DFT results

1. AlCa3O in Pm-3m, -0.5% strain applied along the [110] axis: AM05 near-Fermi-level density of states (DOS, window half-width ≈ 0.2 eV) 0.703 states/eV per atom
2. Pt3Si2Sr in P6/mmm: HISS (remark: doubtful) near-Fermi-level density of states (DOS, window half-width ≈ 0.2 eV) 0.466 states/eV per atom
3. rocksalt tantalum carbide: PBEsol near-Fermi-level density of states (DOS, window half-width ≈ 0.2 eV) 0.310 states/eV per atom, average Fermi velocity 9.601 10⁵ m/s, free-carrier plasma energy averaged over all directions 8.303 eV, ρ0λ averaged over transport directions 6.943 10⁻¹⁶ Ω m² [observed: plasma energy = 7.9 eV (fit to optical phase data)]
4. AuPt in P6_3/mmc: PBEsol near-Fermi-level density of states (DOS, window half-width ≈ 0.2 eV) 0.586 states/eV per atom, average Fermi velocity 6.292 10⁵ m/s, free-carrier plasma energy averaged over all directions 6.654 eV, basal-plane Drude plasma energy ħω_p 7.097 eV, ωp ∥ c 5.663 eV, ρ0λ averaged over transport directions 8.484 10⁻¹⁶ Ω m²
5. ZrPdIn in Cmcm: r2SCAN+D3(BJ)-ATM near-Fermi-level density of states (DOS, window half-width ≈ 0.2 eV) 0.585 states/eV per atom
6. AgAl2Zr in P4/mmm, at the lattice parameters of ZrCuAl2: r2SCAN near-Fermi-level density of states (DOS, window half-width ≈ 0.2 eV) 0.364 states/eV per atom, average Fermi velocity 6.194 10⁵ m/s, free-carrier plasma energy averaged over all directions 5.092 eV, basal-plane Drude plasma energy ħω_p 4.780 eV, ωp ∥ c 5.665 eV, ρ0λ averaged over transport directions 13.80 10⁻¹⁶ Ω m²
7. Ti2AlN in P63/mmc: PBEsol near-Fermi-level density of states (DOS, window half-width ≈ 0.2 eV) 0.460 states/eV per atom
8. InScZn2 in P4/mmm: PBEsol near-Fermi-level density of states (DOS, window half-width ≈ 0.2 eV) 0.608 states/eV per atom, average Fermi velocity 5.720 10⁵ m/s, arithmetic mean of the Voigt and Reuss shear moduli 45.88 GPa, isotropic Young's modulus in the Voigt–Reuss–Hill (VRH) scheme 115.9 GPa, C11 128.1 GPa, C12 58.19 GPa
9. AgCu2Al2 in P3m1: TASK near-Fermi-level density of states (DOS, window half-width ≈ 0.2 eV) 0.216 states/eV per atom
10. V2Si in I4/mcm: HSE03 near-Fermi-level density of states (DOS, window half-width ≈ 0.2 eV) 0.722 states/eV per atom, arithmetic mean of the Voigt and Reuss shear moduli 98.00 GPa, isotropic Young's modulus in the Voigt–Reuss–Hill (VRH) scheme 253.8 GPa, C11 313.8 GPa, C12 203.5 GPa, C13 116.4 GPa
11. HfLuN in P-6m2, at the lattice parameters of ScHfN: HSE06 near-Fermi-level density of states (DOS, window half-width ≈ 0.2 eV) 0.243 states/eV per atom
12. Rh2Ti in Cmmm, (001)-plane biaxial strain: -0.5%: PBEsol near-Fermi-level density of states (DOS, window half-width ≈ 0.2 eV) 0.694 states/eV per atom, strain energy 0.759 meV/atom, avg. in-plane stress (+ = tension) -1.777 GPa
13. HgTi8 in I4/mmm: PBEsol near-Fermi-level density of states (DOS, window half-width ≈ 0.2 eV) 1.381 states/eV per atom, arithmetic mean of the Voigt and Reuss shear moduli 39.46 GPa, isotropic Young's modulus in the Voigt–Reuss–Hill (VRH) scheme 106.5 GPa, C11 191.7 GPa, C12 64.23 GPa, C13 106.7 GPa
14. cobalt monosilicide in Pnma: LDA near-Fermi-level density of states (DOS, window half-width ≈ 0.2 eV) 0.565 states/eV per atom
15. BaGa3In in I-4m2, (001)-plane biaxial strain: +3%: r2SCAN near-Fermi-level density of states (DOS, window half-width ≈ 0.2 eV) 0.280 states/eV per atom, strain energy 10.11 meV/atom, avg. in-plane stress (+ = tension) 2.098 GPa
16. Al4CuTi in I4/mmm: PBEsol near-Fermi-level density of states (DOS, window half-width ≈ 0.2 eV) 0.940 states/eV per atom, arithmetic mean of the Voigt and Reuss shear moduli 44.14 GPa, isotropic Young's modulus in the Voigt–Reuss–Hill (VRH) scheme 112.4 GPa, C11 100.8 GPa, C12 74.59 GPa, C13 54.42 GPa
17. Cu4NiTa in F-43m, at the lattice parameters of TaPtCu4: r2SCAN near-Fermi-level density of states (DOS, window half-width ≈ 0.2 eV) 0.615 states/eV per atom
18. ordered Sr0.5Ba0.5Br in R-3m, at the lattice parameters of SrCaBr2: r2SCAN+D3(BJ) near-Fermi-level density of states (DOS, window half-width ≈ 0.2 eV) 0.639 states/eV per atom, average Fermi velocity 3.585 10⁵ m/s
19. Ru2CuAl in Fm-3m: WC near-Fermi-level density of states (DOS, window half-width ≈ 0.2 eV) 1.215 states/eV per atom, average Fermi velocity 3.596 10⁵ m/s
20. IrPt in Pmmn: PBEsol near-Fermi-level density of states (DOS, window half-width ≈ 0.2 eV) 1.128 states/eV per atom, average Fermi velocity 4.041 10⁵ m/s, arithmetic mean of the Voigt and Reuss shear moduli 152.2 GPa, isotropic Young's modulus in the Voigt–Reuss–Hill (VRH) scheme 396.5 GPa, polycrystalline Poisson's ratio ν (Hill average) 0.303, longitudinal sound speed in the polycrystalline material 4.932 km/s
21. In2Rh in Cmc2_1: HSE06 near-Fermi-level density of states (DOS, window half-width ≈ 0.2 eV) 0.277 states/eV per atom, arithmetic mean of the Voigt and Reuss shear moduli 34.92 GPa, isotropic Young's modulus in the Voigt–Reuss–Hill (VRH) scheme 93.44 GPa, polycrystalline Poisson's ratio ν (Hill average) 0.338, longitudinal sound speed in the polycrystalline material 4.128 km/s, polycrystalline transverse sound velocity 2.042 km/s
22. PtS3SeW in P3m1: LDA near-Fermi-level density of states (DOS, window half-width ≈ 0.2 eV) 0.159 states/eV per atom
23. Fe3Si in Fm-3m, -1.6% uniaxial strain along [001]: PBEsol near-Fermi-level density of states (DOS, window half-width ≈ 0.2 eV) 0.914 states/eV per atom, average Fermi velocity 2.041 10⁵ m/s, spin polarisation in the vicinity of the Fermi level 15.55 %, largest on-site spin moment 2.477 Bohr magnetons, strain energy 1.579 meV/atom, σ_uniaxial (tensile > 0) -2.916 GPa [observed: unstrained Fe3Si (Fm-3m): ordered moment = 1.2 μB (for Fe)]
24. HfNYZr2 in P4/mmm: optB88-vdW near-Fermi-level density of states (DOS, window half-width ≈ 0.2 eV) 1.009 states/eV per atom
25. Ga2LaTi2 in I4/mmm, at the lattice parameters of LaSc2Ga2: HSEsol near-Fermi-level density of states (DOS, window half-width ≈ 0.2 eV) 0.709 states/eV per atom, spin polarisation in the vicinity of the Fermi level 7.07 %, largest on-site spin moment 1.166 Bohr magnetons
26. BaInPtSn2 in Imm2: GAM near-Fermi-level density of states (DOS, window half-width ≈ 0.2 eV) 0.461 states/eV per atom
27. Ca2Cl3O2 in C2/m, -1% strain applied along the [100] axis: PBEsol near-Fermi-level density of states (DOS, window half-width ≈ 0.2 eV) 0.615 states/eV per atom, strain energy 0.164 meV/atom, σ_uniaxial (tensile > 0) -0.195 GPa
28. Al4NiPdRu4 in Amm2, -0.5% strain applied along the [001] axis: MS-PBEl near-Fermi-level density of states (DOS, window half-width ≈ 0.2 eV) 1.009 states/eV per atom
29. B4Mo3 in Immm: LDA near-Fermi-level density of states (DOS, window half-width ≈ 0.2 eV) 0.448 states/eV per atom
30. Ge2PdYZn in I-4m2: HSE06 near-Fermi-level density of states (DOS, window half-width ≈ 0.2 eV) 0.166 states/eV per atom, arithmetic mean of the Voigt and Reuss shear moduli 55.69 GPa, isotropic Young's modulus in the Voigt–Reuss–Hill (VRH) scheme 142.3 GPa, C11 173.1 GPa, C12 59.68 GPa, C13 75.95 GPa
31. dimolybdenum nitride in P-31m, at the lattice parameters of V2N: BLYP near-Fermi-level density of states (DOS, window half-width ≈ 0.2 eV) 0.584 states/eV per atom
32. GaHf2N in P6_3/mmc, ε = +1.5% along [1-100], all other strain components zero: HSE06 (remark: doubtful) near-Fermi-level density of states (DOS, window half-width ≈ 0.2 eV) 0.267 states/eV per atom